## AgHgSBr (space group Pmma)
PBE results
volumetric mass density: 6.13 g cm⁻³
ΔE vs. competing phases: -28 meV atom⁻¹
E_coh per atom: 2.09 eV per atom
expt.: AgHgSBr (orthorhombic): density 6.59 g/cm³ (X-ray density)

## Tl2SnS3 (space group C2/m)
r²SCAN+rVV10 results
volume per atom: 26.2 A^3/atom
expt.: volume 27.15 Å³/atom (diffraction)

## lanthanum lead arsenide (La₅Pb₃As) (space group P6₃/mcm)
r2SCAN results
volumetric mass density: 7.68 g cm⁻³
ΔE vs. competing phases: 16 meV atom⁻¹
E_coh per atom: 4.49 eV per atom
density of states at the Fermi level: 0.15 per eV per atom

## rubidium titanium bromide (RbTiBr₃) (space group Cmcm)
r²SCAN+rVV10 results
volume per atom: 29.9 A^3/atom

## Tl2BaSe2 (space group P-3m1)
r2SCAN results
volumetric mass density: 6.52 g cm⁻³
ΔE vs. competing phases: 12 meV atom⁻¹
E_coh per atom: 3.47 eV per atom

## barium lutetium sulfide (BaLu₂S₄) (space group Amm2)
HSE06 results
calculated VBM–CBM gap: 2.68 eV

## Li₇Al₁₂ intermetallic (space group F4̄3m)
r2SCAN results
ΔEf: 0.05 eV per atom

## sodium bismuth oxide (NaBiO₂) (space group C2/c)
r²SCANh results
calculated smallest direct band-gap energy Eg,dir: 2.13 eV
calculated band-gap energy (incl. SOC): 2.15 eV
volumetric mass density: 7.08 g cm⁻³
ΔE vs. competing phases: -14 meV atom⁻¹

## cesium copper oxide (CsCuO) (space group Cmcm)
PBE results
ΔEf: -0.96 eV per atom

## yttrium fluoride (space group P6₃/mmc)
r2SCAN results
magnetic moment: 0.00 μB per atom

## LaOS (space group Cmce)
PBE results
calculated VBM–CBM gap: 1.44 eV
expt.: optical gap 2.56 eV (the onset of absorption within the sulphur pairs, at an unstated temperature, by diffuse reflectance, on a powder)

## sodium nickel oxide (Na₅Ni₃O₈) (space group C2/m)
r2SCAN results
volume per atom: 9.9 A^3/atom

## LiCo₃Ge₂O₈ (space group C2/m)
r²SCAN+U results
volumetric mass density: 5.44 g cm⁻³

## tantalum vanadium aluminum silicide (TaV₂Al₃Si₃) (space group C2)
PBE results
incompressibility: 146 GPa

## Li₂(BF₄)F (space group I4₁/amd)
G₀W₀@r²SCAN results
smallest vertical quasi-particle gap at the G₀W₀ level with an r²SCAN reference: 13.38 eV
r2SCAN-based G0W0 direct–fundamental gap difference: 0.10 eV

## Si(NH3)H2I2 (space group Pmn21)
r²SCAN+D4 results
volumetric mass density: 2.76 g cm⁻³
ΔE vs. competing phases: 63 meV atom⁻¹